Simulation summary

FeCu [P4/mmm, tetragonal] | PBEsol+SOC | density of states within about 0.2 eV of the Fermi level 0.994 states/eV per atom | largest spin moment on one atom 2.436 μB | largest orbital moment on one atom, in size 0.054 μB [experimental value: Fe0.5Cu0.5 (alloy, Fm-3m): ordered moment = 2.35 μB (for Fe, low-temperature saturation magnetization)]
YRh2P2 [P4/nmm, tetragonal], uniaxially strained by +2% along [001] | TPSS | density of states within about 0.2 eV of the Fermi level 0.456 states/eV per atom
SrY3Mg4 [P4/mmm, tetragonal] | r²SCAN | density of states within about 0.2 eV of the Fermi level 1.065 states/eV per atom | shear modulus (Hill average) 21.24 GPa | Young's modulus (Hill average) 53.38 GPa | elastic constant C11 81.15 GPa | elastic constant C12 0.14 GPa | elastic constant C13 29.46 GPa
Ti3Nb3Pd2 [R32, rhombohedral] | GGA-PBEsol | density of states within about 0.2 eV of the Fermi level 0.788 states/eV per atom
CrMn3Ni2 [Amm2, orthorhombic], under 12 GPa | GGA-PBEsol | density of states within about 0.2 eV of the Fermi level 1.262 states/eV per atom
In3As2Sb [Immm, orthorhombic] | r2SCAN+SOC | density of states within about 0.2 eV of the Fermi level 0.512 states/eV per atom
Mg2Au3Ag4 [C2/m, monoclinic], under 20 GPa | MS-PBEl | density of states within about 0.2 eV of the Fermi level 0.216 states/eV per atom
Ru8Si [I4/mmm, tetragonal], uniaxially strained by +1.2% along [110] | r²SCAN | density of states within about 0.2 eV of the Fermi level 0.894 states/eV per atom | energy relative to the unstrained cell 1.921 meV/atom | uniaxial stress, positive in tension 3.731 GPa
Mn3Pt2Fe3 [R-3m], at 1.5 GPa | GGA-PBEsol (remark: not the ground state) | density of states within about 0.2 eV of the Fermi level 1.065 states/eV per atom | spin polarisation near the Fermi level 7.16 % | largest spin moment on one atom 3.068 μB
MnAgIn2Te4 [I-42m, tetragonal], biaxial ε_∥ = +1.5%, (001) plane | HSE | density of states within about 0.2 eV of the Fermi level 0.298 states/eV per atom | spin polarisation near the Fermi level -58.28 % | largest spin moment on one atom 4.414 μB
AlB2-type zirconium boride, uniaxially strained by +1% along [0001] | MS-PBEl | density of states within about 0.2 eV of the Fermi level 0.105 states/eV per atom | energy relative to the unstrained cell 1.127 meV/atom | uniaxial stress, positive in tension 3.756 GPa
Ba2Pd6GeAs [R-3m, rhombohedral] | LAK | density of states within about 0.2 eV of the Fermi level 0.410 states/eV per atom
InGa2B2Bi5 [R3m], +1.2% biaxial strain in the (0001) plane | r²SCAN | density of states within about 0.2 eV of the Fermi level 0.170 states/eV per atom | mean in-plane stress, positive in tension 1.041 GPa
PuNTe [P4/nmm], +3% biaxial strain in the (001) plane | MS0 | density of states within about 0.2 eV of the Fermi level 1.307 states/eV per atom | spin polarisation near the Fermi level 65.61 % | largest spin moment on one atom 4.020 μB
SrNiAgSi [R3m, rhombohedral] | HSE | density of states within about 0.2 eV of the Fermi level 0.339 states/eV per atom | mean Fermi velocity 7.354 10⁵ m/s
La2CoN3 [Immm, orthorhombic] | optB88-vdW | density of states within about 0.2 eV of the Fermi level 0.604 states/eV per atom | spin polarisation near the Fermi level -62.77 % | largest spin moment on one atom 1.240 μB